Simulation summary

GaZn₂Sc₃ (space group P-3m1), -1.6% biaxial strain in the (0001) plane by DFT-HSE06 -> cell volume per atom 18.3 Å^3/atom
TaRu3Al2 (space group P4/mmm) by DFT-PBEsol -> N(E) within ~0.2 eV of EF 0.392 states/eV per atom, Voigt–Reuss–Hill shear modulus 123.8 GPa, Hill-averaged Young's modulus 316.3 GPa, elastic stiffness constant C11 426.0 GPa, elastic stiffness constant C12 145.9 GPa, elastic stiffness constant C13 145.0 GPa
Ta2O5 (space group Cmmm) by r²SCAN+rVV10 -> cell volume per atom 13.7 Å^3/atom; vs expt.: Ta2O5 (Pmmm): volume 12.73 Å³/atom (diffraction)
Zr4Fe2Pd2Bi3Sb (space group C2) by DFT-PBEsol (remark: without LO-TO splitting) -> highest Γ-point phonon frequency 242 cm^-1
2H-copper aluminum dioxide (space group P6₃/mmc), at 8 GPa by DFT-PBEsol (remark: without LO-TO splitting) -> highest Γ-point phonon frequency 871 cm^-1; vs expt.: CuAlO2 (delafossite, R-3m) at ambient pressure: highest zone-centre phonon 767 cm⁻¹ (powder, Raman spectroscopy)
Ga₄PAsSb₂ (space group P-4m2) by DFT-r2SCAN -> density 5.216 g cm⁻³, average nearest-neighbor distance 2.498 Å, lattice parameter a 4.140 Å, lattice constant c 11.67 Å, Ga-site bond length averaged over the 4 nearest neighbours 2.535 Å
V₂CGe (space group C2/m) by PBEsol+DMFT -> theoretical bandgap energy 0.00 eV; vs expt.: V2CGe (MAX phase, P63/mmc): band gap 0 eV (a metal, no gap)
AuZrMgLi (space group F-43m) by DFT-PBEsol -> directional harmonic mean hole mass ⟨1/mh*⟩⁻¹ 0.260 m₀, Voigt–Reuss–Hill shear modulus 58.69 GPa, Hill-averaged Young's modulus 145.8 GPa, elastic stiffness constant C11 142.3 GPa, elastic stiffness constant C12 70.02 GPa
Zr₃CuN (space group Pmmm) by DFT-r2SCAN -> N(E) within ~0.2 eV of EF 0.650 states/eV per atom, isotropically averaged Drude plasma energy 3.944 eV, orientation-averaged ρλ product 13.41 10⁻¹⁶ Ω m²
MgIr4Zn2Ga (space group P4/mmm) by DFT-r2SCAN -> density 14.91 g cm⁻³, average nearest-neighbor distance 2.607 Å, lattice parameter a 4.273 Å, lattice constant c 6.062 Å, Ir-site bond length averaged over the 12 nearest neighbours 2.747 Å
CaF2-type Ga₂Pt by DFT-r2SCAN -> lattice parameter a 5.933 Å, density 10.64 g cm⁻³, average nearest-neighbor distance 2.569 Å, shortest Pt–neighbor distance in the first coordination shell 2.569 Å, longest center-to-vertex distance in the Pt coordination polyhedron 2.569 Å; vs expt.: a = 5.92 Å (fluorite, 298 K)
Ag2CdGeTe4 (space group I-4) by DFT-PBEsol -> cell volume per atom 31.2 Å^3/atom
LaCa₄B₃O₁₀ (space group Cm), at 7.5 GPa by DFT-PBEsol (remark: without LO-TO splitting) -> highest Γ-point phonon frequency 1360 cm^-1
InSrCsCl₆ (space group P312) by DFT-PBEsol -> Voigt–Reuss–Hill shear modulus 4.46 GPa, Hill-averaged Young's modulus 12.00 GPa, elastic stiffness constant C11 24.37 GPa, elastic stiffness constant C12 15.49 GPa, elastic stiffness constant C13 9.24 GPa
RhPt2Sn2 (space group P-3m1), on the lattice of RhPt2Ga2 by DFT-PBEsol -> lowest zone-center optical phonon frequency (negative if imaginary) 90.84 cm^-1
GaNb (space group Cmcm), -0.5% biaxial strain in the (010) plane by DFT-r2SCAN -> cell volume per atom 16.4 Å^3/atom